First-principles data

* HfTiPt2Se8, Nb at the Pt position (site 1 of 2) in a sheet, site fraction 1/4: LDA (remark: doubtful: the moment doesn't fit the electron count, so bands are partly filled on this k-mesh) calculated E_LUMO − E_HOMO 0.000 eV
* monoclinic B5N3As2 (space group Cm, No. 8): GFN1-xTB (tight binding) shear modulus (VRH average) 197.3 GPa, Young's modulus (Voigt–Reuss–Hill average) 468.4 GPa, polycrystalline Poisson's ratio ν (Hill average) 0.187, theoretical Vickers hardness (Hv, empirical model) 29.80 GPa
* tetragonal Sc3Ru2Al(101) surface (space group P4/mmm, No. 123), d_slab = 9.2 Å: PBEsol vacuum work function 3.68 eV
* D022 VPt3 (space group I4/mmm), Li substituting for Pt (site 2 of 2), 1 in 24: r²SCAN lattice parameter a 3.852 Å, c lattice constant 7.892 Å, average nearest-neighbor distance at the 12-coordinate dopant site 2.722 Å, per-atom volume change ΔV/V0 -0.597 %
* tetragonal Ru4CoNi3Al8 (space group I4/mmm, No. 139): PBEsol average volume per atom 12.4 A^3/atom
* cubic CoV(110) surface (space group Pm-3m, No. 221), d_slab = 10.1 Å: r²SCAN (remark: doubtful) vacuum work function 4.37 eV
* orthorhombic GaAl5N6 (space group Amm2, No. 38), neutral missing N atom (site 5 of 6), 48-atom supercell: HSE06 calculated widest gap in the density of states around EF 2.376 eV, calculated E_LUMO − E_HOMO 1.276 eV, total spin moment per cell 1 μ_B, maximum local spin moment 0.072 μ_B
* TaMnTe2, neutral missing Te atom (4-fold site) in a sheet, 32-atom supercell: PBEsol density of electronic states g(E) within roughly 0.4 eV on either side of the Fermi level 0.681 states/eV per atom, spin polarisation of the electronic states near the Fermi level 6.44 %, total spin moment per cell 2.864 μ_B, maximum local spin moment 2.212 μ_B
* orthorhombic Cu2ZnSiS4 (space group Pmn21, No. 31): HSE06 lattice parameter a 7.348 Å, unit cell dimension b 6.475 Å, c lattice constant 6.147 Å, calculated density 3.961 g/cm3, average nearest-neighbor distance 2.202 Å, average bond length from Cu to its 4 closest atoms 2.320 Å; vs experimental value: a = 7.437, b = 6.4, c = 6.139 Å (296 K, diffraction, on the paper's own axes), density = 3.94 g/cm³ (orthorhombic)
* tetragonal Sc5SiS4 (space group I4/m, No. 87): PBEsol C33 246.3 GPa, C44 43.55 GPa, polycrystalline Poisson's ratio ν (Hill average) 0.245, longitudinal sound speed in the polycrystalline material 7.176 km s⁻¹, polycrystalline transverse sound velocity 4.169 km s⁻¹, Debye temperature ΘD from the average sound velocity 529.5 K
* orthorhombic Pd13In3 (space group Amm2, No. 38), Zn at the In position (next to 1 In and 11 Pd), site fraction 1/6: PBEsol density of electronic states g(E) within roughly 0.4 eV on either side of the Fermi level 0.879 states/eV per atom
* orthorhombic CaCoO2 (space group Cmmm, No. 65): r²SCAN net spin moment 0.75 μB per atom